Calculated properties

With SevenNet-0 (machine-learned potential), we obtain for tetragonal LaAlSi (I4₁md) (ε_biax = -2.4% in the (001) plane) a mean atomic volume of 22.4 Å3/atom.
Calculations on a 2D form of SnGeSb₄Te₈ (+1.6% in-plane uniaxial strain perpendicular to the shortest lattice vector, other dimensions fixed) with PBE+D3(BJ) (remark: doubtful) yield an EA of 4.79 eV.
Calculations on monoclinic GeSi₂N₄ (Cc) (ε_[010] = +1%, uniaxial) with LDA (remark: doubtful) yield a directionally averaged hole effective mass (harmonic mean) of 1.324 m_e.
With LAK, we obtain for hexagonal Mg₂SSe (P6₃mc) (remark: doubtful: it includes the strain energy of another functional's geometry) an E_form of -1.55 eV per atom.
Calculations on rhombohedral Sn₂Si₃C₅ (R3m) with TPSS yield a directionally averaged hole effective mass (harmonic mean) of 0.514 m_e.
Calculations on tetragonal Sn₂Si₃Ge₅ (I4̄m2) (ε_biax = +2.4% in the (001) plane) with vdW-DF yield a mean in-plane stress (negative in compression) of 2.080 GPa.
With HSE06, we obtain for monoclinic NaCrSe₂ (C2/m) (remark: not the ground state) a total magnetic moment per atom of 0.00 μB/atom. As measured, NaCrSe2 (R-3m) has a saturation moment per atom of 0.75 μB (single crystal, in a saturating field, 2 K, SQUID magnetometry).
With PBEsol, we obtain for cubic Mo₂MnSi (Fm3̄m) (remark: not the ground state) a computed E_gap of 0.00 eV.
With HSE06, we obtain for monoclinic Hf₂ZrTiO₈ (P2/m) (ε_[001] = +1%, uniaxial) a computed E_gap of 3.90 eV.
With HSE06, we obtain for zincblende tin carbide (F4̄3m) (pressure: 12 GPa) a computed E_gap of 1.98 eV.
Calculations on K3BaSe2I (P4/mmm) with rev-vdW-DF2 yield a mean atomic volume of 43.6 Å3/atom.
With PBE, we obtain for Zn4InAlO7 (P63/mmc) an electron effective mass m* of 0.22 m_e.